Computed values

- CoTaMo4 (Cmmm): DFT-PBEsol volume 15.0 Å³/atom
- PtNi2Al3 (P4/mmm): PBEsol+DMFT largest lasting moment of a d shell in the paramagnet 0.031 μB, largest instantaneous moment of a d shell 0.930 μB, mass enhancement of the quasiparticles 1.099
- CaOF (C2/m), +2.4% biaxial strain in the (001) plane: DFT-PBEsol (remark: doubtful) hole mass (harmonic mean over directions) 7.572 m_e
- In3AlNAs3 (P3m1), +1.2% biaxial strain in the (0001) plane: r2SCAN+SOC energy relative to the unstrained cell 2.926 meV/atom, mean in-plane stress, positive in tension 1.630 GPa
- AgCu7 (Fm-3m): DFT (LDA) volume 11.7 Å³/atom
- HfV5 (Cmmm): BEEF-vdW density of states within about 0.2 eV of the Fermi level 1.766 states/eV per atom
- In6N4PAs (P3m1): r2SCAN+D3(BJ) (remark: doubtful: it includes the strain energy of another functional's geometry) energy of formation -0.05 eV/atom
- BiY2FeO6 (R3): DFT-PBEsol (remark: not the ground state) net moment 0.50 μB/atom
- TeCl4 (I41/amd): rev-vdW-DF2 (remark: doubtful: two programs disagree under rev-vdW-DF2) mean electron mass 1.18 m_e
- Nb4CuTe8 (F-43m): PET-OMat-S (machine-learned potential) shear modulus (Hill average) 14.36 GPa, Young's modulus (Hill average) 39.85 GPa, elastic constant C11 92.23 GPa, elastic constant C12 42.78 GPa, elastic constant C44 9.81 GPa, Poisson's ratio (Hill average) 0.388
- SrPdSe (I41md): MS2 volume 23.4 Å³/atom
- TaMoRuCo4Rh (Amm2), +3% uniaxial strain along [100], other dimensions held: HISS calculated band gap 0.00 eV
- K3RbHgP2 (R3m): DFT-HSE06 calculated band gap 1.56 eV
- Pb3CdSe4 (P4/mmm): PET-MAD-S 1.6 (machine-learned potential) volume 28.1 Å³/atom
- CdSc2Zr (P4/mmm), +2.25% biaxial strain in the (001) plane: PET-OMat-S (machine-learned potential) energy relative to the unstrained cell 5.525 meV/atom, mean in-plane stress, positive in tension 1.900 GPa
- Mg2HgZnS4 (Cm), +1.5% biaxial strain in the (010) plane: PBEsol+D3(BJ) energy relative to the unstrained cell 2.848 meV/atom, mean in-plane stress, positive in tension 1.413 GPa
- BeZnSe2 (Pm): GW (G0W0 from r2SCAN) calculated band gap 3.78 eV
- B2 FeAl: r2SCAN+SOC density of states within about 0.2 eV of the Fermi level 1.058 states/eV per atom, largest spin moment on one atom 0.885 μB, largest orbital moment on one atom, in size 0.046 μB; vs observed: ordered moment = 0 μB (for Fe)
- Sr2CuSb (Fm-3m): DFT-PBEsol (remark: without LO-TO splitting) top optical phonon 122 cm-1
- ScLu2TaO7 (Cmcm): DFT-r2SCAN hole mass (harmonic mean over directions) 1.735 m_e
- Mg2Ru3O8 (C2/m): DFT (LDA) density of states within about 0.4 eV of the Fermi level 0.623 states/eV per atom, spin polarisation near the Fermi level -14.04 %, largest spin moment on one atom 0.991 μB
- LaYbH2O4 (Pm), -2.4% biaxial strain in the (100) plane: DFT-r2SCAN onset of strong absorption (10 per μm) 5.487 eV, reflectance at 589 nm 10.31 %, refractive index at 589 nm 1.946, extinction coefficient at 589 nm 0.000, refractive index at 193 nm 2.522, extinction coefficient at 193 nm 0.569
- ordered PtGe0.5Si0.5 (Pmc21): WC volume 15.8 Å³/atom
- CTe2 (Pa-3): DFT-HSE06 calculated band gap 1.78 eV